DFT results

r2SCAN gives AgLa2Sb2O [C2/m, monoclinic] a calculated band gap of 0.00 eV.
HSE06 gives PbNbAs [P4/nmm, tetragonal] a calculated band gap of 0.00 eV.
HSE06 predicts that KCdCrBr6 [P312] (+0.5% biaxial strain in the (0001) plane) has a calculated band gap of 3.19 eV.
r2SCAN predicts that MoP2 [Cmc21] (+1.5% uniaxial strain along [100]) has a calculated band gap of 0.00 eV. Experiment gives unstrained MoP2 (orthorhombic Cmc21) a band gap of 0 eV (metallic, no gap).
DD-RSH-CAM predicts that TaMg2N3 [C2/c, monoclinic] ([010] axis strained uniaxially by +0.75%) has a calculated band gap of 3.05 eV.
PBEsol+DMFT predicts that Ta3Nb3W4Mo4 [Amm2] (Amm2 order with 67% unlike pairs) has a calculated band gap of 0.00 eV.
PBE0-1/3 gives C8H6Te2 [P21/c, monoclinic] (1.5 GPa) a calculated band gap of 3.62 eV.
MN15 predicts that Al2InB2As5 [P1, triclinic] (P1 ordered phase, 63% dissimilar pairs) has a calculated band gap of 2.66 eV.
LAK predicts that C5H3I2N [Fmm2, orthorhombic] ([100] axis strained uniaxially by -0.75%) has a calculated band gap of 3.45 eV.
PBEsol predicts that Ti2TaNbCo12 [P4/mmm] (-1.6% uniaxial strain along [100]) has a calculated band gap of 0.00 eV.
DSH predicts that C14H24Ge2 [C2/m] has a calculated band gap of 7.69 eV.
DD-RSH-CAM+SOC predicts that NaP3O4Br2 [Amm2, orthorhombic] has a calculated band gap of 1.75 eV.
r2SCAN gives Na2Se [Pn-3m, cubic] (same cell size and shape as Ag2Se) a calculated band gap of 2.05 eV.
HSEsol gives BaPd2Sb2 [I4/mmm] (+1.2% uniaxial strain along [100]) a calculated band gap of 0.00 eV.
r²SCAN-L predicts that Sb2AsTe [C2/m, monoclinic] (+1.5% shear, axes [010] and [100]) has a calculated band gap of 0.00 eV.
LDA gives SnClI3 [P63mc] a calculated band gap of 1.46 eV.